Calculated properties

Q: What does r2SCAN give for Zr2Ta2C3 (space group C2/m)?
A: The shear modulus is 150 GPa and the Young's modulus is 367 GPa.

Q: What does r2SCAN+U give for CaCu2O4 (space group I41/a)?
A: The calculated least direct gap is 1.02 eV.

Task: estimate the HSE06+D3 result for In7AlSb8 (space group F-43m).
Answer: calculated band gap 0.85 eV

Task: estimate the r2SCAN result for gadolinium orthoferrite perovskite (remark: the magnetic order is undecided).
Answer: magnetic moment 0.00 μB per atom
In experiments on it, the saturation moment per atom is 0.0098 μB (orthoferrite, in a saturating field, weak ferromagnetic moment of canted antiferromagnet).

Task: estimate the r2SCAN result for a cobalt interstitial in andalusite-type Al2GeO5 (remark: with one Ge atom pushed out of its site).
Answer: volume that one added Co atom takes up 5.6 Å³

Task: estimate the r2SCAN (on a learned potential's structures, which DFT didn't relax again where its forces were small, with any size correction from that potential's own relaxations) result for δ-strontium metasilicate.
Answer: migration barrier for interstitial Cu along the easiest path 0.789 eV

Q: What does r2SCAN+rVV10 give for Ti3SiN (space group Cmcm)?
A: The shear modulus is 121 GPa and the Young's modulus is 300 GPa.

Task: estimate the r2SCAN+rVV10 result for Na2Ba2Mg15(10-11) (space group R-3m).
Answer: surface energy 0.73 J/m²

Q: What does r2SCAN+U+rVV10 give for LiCuMnCl4 (space group Imma)?
A: The largest atomic moment is 4.46 μB, the magnetisation is 0.00 T and the lead of parallel spins over the best other order is -2 meV per magnetic atom.

Q: What does r2SCAN+rVV10 give for ScGa (space group Cmcm)?
A: The density is 4.83 g/cm³, the energy above competing phases is -31 meV/atom, the cohesive energy is 4.32 eV/atom and the states at Fermi level is 0.65 per eV per atom.

Task: estimate the r2SCAN result for NbPtGe(210) (space group Pnma).
Answer: surface energy 1.46 J/m²

Task: estimate the r2SCAN result for magnetite (Fe3O4) (space group Fd-3m).
Answer: calculated band gap 0.00 eV

Q: What does r2SCAN give for LaMoGe3 (space group P63/mmc)?
A: The shear modulus is 76 GPa and the Young's modulus is 186 GPa.

Q: What does an estimate of Ce³⁺'s light (r2SCAN+U ΔSCF and a learned potential's force constants, scaled to measurement) give for BaSeO3 (space group P21/m)?
A: The estimated energy of Ce³⁺'s 5d-4f emission is 3.52 eV.

Task: estimate the a hydrogen-like model (on r2SCAN's band mass) result for the silicon self-interstitial in ruthenium sesquisilicide (Ru2Si3) (space group Pbcn) (remark: a hydrogen-like estimate).
Answer: defect's donor level, below the conduction-band bottom 0.00 eV and defect's deepest level, from the nearer band edge 0.07 eV

Q: What does r2SCAN give for a neutral nitrogen vacancy defect in Y2ZrN3 (space group P-3m1)?
A: The change of the net moment by a vacancy is 0.00 μB.

Task: estimate the r2SCAN result for ZrTi6Sn4 (space group R-3m).
Answer: bulk modulus 108 GPa

Q: What does r2SCAN give for thorium selenite (Th(SeO3)2) (space group P21/c)?
A: The depth of the self-trapped hole's level is 1.91 eV and the hole self-trapping energy is 0.705 eV.

Task: estimate the the study of a defect (r2SCAN+rVV10, against HSE06's band edges) result for interstitial Na in galena (PbS) (space group Fm-3m).
Answer: defect's formation energy in mid-gap, under the growth that favours it 1.03 eV and interstitial's formation energy in mid-gap, from its element -0.20 eV

Task: estimate the r2SCAN+rVV10, against HSE06's band edges result for interstitial O in Ag2In2Se3S (space group C2).
Answer: defect's donor level, below the conduction-band bottom 0.98 eV, defect's acceptor level, above the valence-band top 0.90 eV and defect's deepest level, from the nearer band edge 0.26 eV

Q: What does r2SCAN+rVV10 give for hexagonal ScRuSi?
A: The shear modulus is 111 GPa and the Young's modulus is 274 GPa.

Task: estimate the r2SCAN result for Ta8B11(120) (space group Imm2).
Answer: work function 4.32 eV

Q: What does r2SCAN+rVV10 give for RhBi2 (space group P21/c)?
A: The volume is 24.4 Å³ per atom.
When RhBi2 (P21/c) is measured, the volume is 24.14 Å³/atom (diffraction).

Q: What does r2SCAN give for clinopyroxene CaMgGe2O6?
A: The bulk modulus is 106 GPa.

Task: estimate the r2SCAN result for Zr8C3N2 (space group C2/m).
Answer: elongation of the equilibrium shape 1.01, flatness of the equilibrium shape 1.028, share of the equilibrium shape on its main form of face 48 %, mean surface energy of the equilibrium shape 1.90 J/m², formation energy of a 5 nm particle -0.885 eV per atom and sphericity of the equilibrium shape 0.87

Task: estimate the r2SCAN+rVV10 result for Pb31FeSe32 (space group Pm-3m).
Answer: volume 28.6 Å³ per atom

Task: estimate the HSE06 result for K2ThTe3 (space group C2/m).
Answer: calculated least direct gap 2.71 eV and calculated band gap with spin-orbit coupling 2.38 eV

Task: estimate the r2SCAN result for Fe13Sb3 (space group Pm-3m).
Answer: volume 13.4 Å³ per atom

Task: estimate the r2SCAN result for NiSi3 (space group P21/m).
Answer: mean energy of a set of vacancies 0.44 eV

Task: estimate the r2SCAN+D4 result for AsSe2(001) (space group C2/m).
Answer: surface energy 0.22 J/m²

Task: estimate the r2SCAN result for distrontium iridium tetroxide (Sr2IrO4) (space group Pbam).
Answer: magnetic moment 0.00 μB per atom
When Sr2IrO4 (I41/acd) is measured, the saturation moment per atom is 0.02 μB (weak ferromagnetic moment from spin canting, approximate).

Task: estimate the r2SCAN result for HgCd4S5 (space group R3m).
Answer: bulk modulus 60 GPa